Task: estimate the DFT-PBE result for GeSi$_{2}$N$_{4}$ (Pm, #6) (-0.8% (100) biaxial strain).
Answer: volume 11.3 Å^3/atom

Q: What does vdW-DF2 give for O1-nickel dioxide (P$\bar{3}$m1, #164)?
A: The volume is 10.6 Å^3/atom.

Task: estimate the DFT (LDA) result for GaNi$_{2}$As (Pmn2$_{1}$, #31).
Answer: volume 12.8 Å^3/atom

Q: What does DFT-PBEsol give for ordered In$_{0.5}$Ga$_{0.5}$Sb (P3m1, #156)?
A: The volume is 31.6 Å^3/atom.

Task: estimate the DFT-PBEsol result for monoclinic HfO2 (P21/c) (at 5 GPa).
Answer: volume 11.1 Å^3/atom
In the lab, HfO2 (P21/c) at ambient pressure shows a volume of 11.53 Å³/atom (diffraction).

Task: estimate the DFT (r2SCAN) result for hexagonal diamond Si (P63/mmc) (+3.6% biaxial strain in the (0001) plane).
Answer: volume 21.4 Å^3/atom
Experimentally, unstrained Si (Fd-3m) has a volume of 20.02 Å³/atom (298 K, diffraction).

Q: What does GFN1-xTB (tight binding) give for In$_{3}$P$_{2}$As (Imm2, #44)?
A: The volume is 27.0 Å^3/atom.

Task: estimate the PET-OMat-S (machine-learned potential) result for Cu5FeSe6 (P3m1).
Answer: volume 19.9 Å^3/atom

Task: estimate the DFT-PBE result for rorisite (CaFCl) (P4/nmm) (+2.4% biaxial strain in the (100) plane).
Answer: volume 18.2 Å^3/atom
Experiment gives unstrained CaFCl (P4/nmm) a volume of 17.23 Å³/atom (diffraction).

Task: estimate the PET-OMat-S (machine-learned potential) result for lithium antimonide (Fm$\bar{3}$m, #225).
Answer: volume 17.6 Å^3/atom
When Li3Sb (Fm-3m) is measured, the volume is 17.75 Å³/atom (diffraction).

Q: What does DFT-PBE give for hafnium monocarbide (P6$_{3}$/mmc, #194)?
A: The volume is 14.9 Å^3/atom.

Task: estimate the DFT-PBEsol result for iridium monosilicide (P2$_{1}$3, #198) (ε_[001] = -0.5%, uniaxial).
Answer: volume 13.2 Å^3/atom
As measured, unstrained IrSi (Pnma) has a volume of 13.99 Å³/atom (diffraction).

Q: What does DFT-PBEsol give for titanium trialuminide (Cmmm, #65)?
A: The volume is 15.9 Å^3/atom.

Task: estimate the PBE+D3(BJ) result for CdCl2 (R-3m) (-2% uniaxial strain along [11-20]).
Answer: volume 24.8 Å^3/atom
When unstrained CdCl2 (R-3m) is measured, the volume is 24.94 Å³/atom (diffraction).

Task: estimate the DFT-PBEsol result for rock salt zinc telluride (Fm$\bar{3}$m, #225).
Answer: volume 22.7 Å^3/atom
When ZnTe (F-43m) is measured, the volume is 28.22 Å³/atom (diffraction).

Q: What does DFT-PBE give for TcN (Pm-3m)?
A: The volume is 10.9 Å^3/atom.

Q: What does MACE-MPA-0 (machine-learned potential) give for CdZnSn2Sb4 (I-4) (-2% uniaxial strain along [100])?
A: The volume is 33.9 Å^3/atom.

Q: What does DFT-PBEsol give for CrTa$_{3}$N$_{4}$ (C2/m, #12) (P = 10 GPa)?
A: The volume is 9.7 Å^3/atom.

Task: estimate the PET-OMat-S (machine-learned potential) result for indium monosulfide (I4/mcm, #140) (ε_[110] = +1.5%, uniaxial).
Answer: volume 26.5 Å^3/atom
Experimentally, unstrained InS (Pnnm) has a volume of 23.29 Å³/atom (diffraction).

Q: What does DFT (r2SCAN) give for GeSi$_{2}$O$_{6}$ (C222, #21) (ε_[100] = -1%, uniaxial)?
A: The volume is 14.4 Å^3/atom.

Q: What does DFT (r2SCAN) give for Cu2NF (P-4m2)?
A: The volume is 11.6 Å^3/atom.

Q: What does PET-OMat-S (machine-learned potential) give for HgZnSeTe (P3m1) (+3% biaxial strain in the (11-20) plane)?
A: The volume is 31.2 Å^3/atom.

Q: What does PET-OMat-S (machine-learned potential) give for RuCoNiSi6 (P3m1) (+1.5% biaxial strain in the (10-10) plane)?
A: The volume is 13.9 Å^3/atom.

Q: What does DFT (r2SCAN) give for MoWZr$_{2}$N$_{4}$ (Cm, #8)?
A: The volume is 11.1 Å^3/atom.